We ran r²SCAN on RbLi2Sb in Pmmn and found that its volume is 29.7 Å3/atom.
We ran r2SCAN+rVV10 with independent particles and HSE06's gap, where absorption reaches 1 per μm on RbAuBr3 in C2/m (remark: by direct transitions alone, 0.09 eV above the indirect gap) and found that its absorption onset (α = 1 μm⁻¹) is 0.85 eV.
We ran r2SCAN+rVV10 on Sr2PbSe3 in I4/mmm and found that its total magnetic moment per atom is 0.00 μB per atom.
We ran r²SCAN on LuZnPO in R-3m and found that its calculated E_P at the smallest direct gap is 0.01 eV and its calculated optical absorption edge minus bandgap is 1.10 eV.
We ran r²SCAN on Tb3Pd4In in Im-3m and found that its ρ_calc is 10.34 g/cm^3, its energy above the convex hull of competing phases is 127 meV per atom and its total DOS at the Fermi energy is 0.57 per eV per atom.
We ran r²SCAN on Li3PdAl in R3m and found that its ρ_calc is 3.48 g/cm^3, its crystal binding energy relative to isolated atoms is 2.87 eV per atom and its total DOS at the Fermi energy is 0.33 per eV per atom.
We ran r²SCAN on Y2(CN2)3 in C2/m and found that its volume is 16.4 Å3/atom.
When CsNaAc2O4 in P3m1 is calculated with GGA-PBEsol, the total magnetic moment per atom is 0.00 μB per atom.
We ran r²SCAN on CaTl2 in P63/mmc (wavelength: 633, thickness: 10) and found that its minimum plasma energy over polarizations is 2.72 eV, its reflectance at 633 nm is 68 %, its plasmonic figure of merit −ε′/ε″ at 633 nm is 0.25, its CIE L* is 86, its color coordinate a* is 0.00 and its yellowness (b*) is 1.
We ran r²SCAN on CdAu2O4 in I4_1/a and found that its total magnetic moment per atom is 0.00 μB per atom.
We ran r²SCAN on Mg3Ti5C2O4 in R-3m and found that its volume is 10.9 Å3/atom.
We ran r²SCAN on potassium hexafluoroarsenate(V) in R-3 and found that its volume is 13.8 Å3/atom. When KAsF6 (R-3) is measured, the volume is 14.17 Å³/atom (291 K, diffraction).